Simulation summary

Q: What does r²SCAN+rVV10 give for EuMnO3 [Pnma]?
A: The mean atomic volume is 11.1 A^3/atom.
In the lab, it shows a volume of 11.67 Å³/atom (diffraction).

Q: What does revPBE+D3 give for spinel CdIn$_{2}$S$_{4}$?
A: The lattice constant a is 10.851 angstrom.
As measured, it has a = 10.82 Å.

Q: What does rVV10 give for ScNi [Pm$\bar{3}$m, No. 221]?
A: The formation energy is -0.53 eV per atom.
Measurements on it find a formation enthalpy of -89.3 kJ/mol, or -0.463 eV per atom (give or take 0.024, by direct synthesis calorimetry).

Q: What does r²SCAN+D3 give for NbSe$_{3}$ [P2$_{1}$/m, No. 11]?
A: The mean atomic volume is 21.6 A^3/atom.
Experiment gives NbSe3 (P21/m) a volume of 21.39 Å³/atom (diffraction).

Task: estimate the G0W0 from PBE result for CdSc2S4 [Fd-3m] (on the r2SCAN structure).
Answer: computed smallest direct band-gap energy E$_{g}$,dir 2.28 eV
As measured, it has a band gap of 2.3 eV (spinel).

Task: estimate the revTPSS result for matlockite-type SrClF [P4/nmm, No. 129].
Answer: C$_{33}$ 71.6 GPa, C$_{44}$ 28.0 GPa and C$_{66}$ 30.0 GPa
Measurements on it find a C33 of 76.8 GPa (ultrasonic and Brillouin scattering), a C44 of 28.7 GPa (ultrasonic and Brillouin scattering) and a C66 of 31.5 GPa (ultrasonic and Brillouin scattering).

Task: estimate the BLYP result for phenacite-type Li$_{2}$MoO$_{4}$.
Answer: electronic contribution to the dielectric constant 2.79

Task: estimate the vdW-DF2 result for KAg$_{2}$SbS$_{3}$ [P$\bar{1}$, No. 2].
Answer: lattice constant a 7.071 angstrom, lattice constant b 9.855 angstrom, lattice parameter c 11.238 angstrom, α 91.11 deg, β 92.97 deg and unit-cell parameter γ 90.17 deg

Q: What does revPBE give for bcc Na?
A: The C$_{33}$ is 7.9 GPa, the C$_{44}$ is 5.7 GPa and the C$_{66}$ is 5.7 GPa.
In the lab, Na (Im-3m) shows a C44 of 4.2 GPa (bcc).

Task: estimate the BEEF-vdW result for scheelite-type LiGdF$_{4}$.
Answer: local spin moment on Gd 6.86 μ_B

Q: What does HSEsol give for KEuPSe4 [P21/m]?
A: The magnetic moment is 1.00 μB per atom.

Task: estimate the B3LYP result for Ca3Al2Si3O12 [Ia-3d].
Answer: isotropic shear modulus 104 GPa, Young's modulus (isotropic average) 257 GPa, orientation-averaged Poisson's ratio 0.235, C$_{11}$ 306 GPa, C$_{12}$ 89.7 GPa and C$_{13}$ 89.7 GPa
Measurements on it find a shear modulus of 104 GPa (garnet), a Poisson's ratio of 0.24 (grossular), a C11 of 321.7 GPa (grossular, garnet, single crystal, 298 K, 99 mol% grossular) and a C12 of 91 GPa (295 K, Brillouin scattering).

Q: What does BEEF-vdW give for TiBe$_{12}$ [I4/mmm, No. 139]?
A: The formation energy is -0.14 eV per atom.

Task: estimate the vdW-DF-cx result for Mn3Sn [P63/mmc].
Answer: mean atomic volume 13.7 A^3/atom
When it is measured, the volume is 15.77 Å³/atom (diffraction).

Q: What does PBEsol give for LiYF$_{4}$ [I4$_{1}$/a, No. 88] (remark: the highest of several in any direction)?
A: The ω$_{LO}$(Γ) is 570 cm-1.

Task: estimate the PBEsol result for Li$_{2}$Pt$_{3}$B [P4$_{3}$32, No. 212].
Answer: formation energy -0.55 eV per atom

Task: estimate the B3LYP result for KCu$_{3}$S$_{2}$ [C2/m, No. 12] (remark: it relaxed far from the starting structure).
Answer: mean atomic volume 20.7 A^3/atom
Experimentally, KCu3S2 (C2/m) has a volume of 18.23 Å³/atom (diffraction).

Task: estimate the B3LYP result for Ni$_{3}$Si [Pm$\bar{3}$m, No. 221].
Answer: mean atomic volume 10.8 A^3/atom

Q: What does PBE give for K$_{3}$Ta$_{2}$AsS$_{11}$ [Cc, No. 9]?
A: The lattice constant a is 14.610 angstrom, the lattice constant b is 12.985 angstrom, the lattice parameter c is 9.714 angstrom and the β is 98.85 deg.

Task: estimate the PBEsol result for HfRh [Pm-3m].
Answer: mean atomic volume 16.8 A^3/atom
When HfRh (Pm-3m) is measured, the volume is 16.80 Å³/atom (diffraction).

Q: What does r²SCAN+rVV10 give for Rb3Ti3O(PO4)3(P2O7) [Pca21]?
A: The formation energy is -2.80 eV per atom.

Q: What does r²SCAN0 give for Ag$_{4}$V$_{2}$O$_{7}$ [Pbca, No. 61]?
A: The computed smallest direct band-gap energy E$_{g}$,dir is 3.86 eV.

Q: What does BEEF-vdW give for EuCdGeSe$_{4}$ [Ama2, No. 40]?
A: The mean atomic volume is 29.0 A^3/atom.

Task: estimate the optB86b-vdW result for K$_{2}$CuGa$_{3}$Se$_{6}$ [C2/c, No. 15].
Answer: computed energy gap 1.16 eV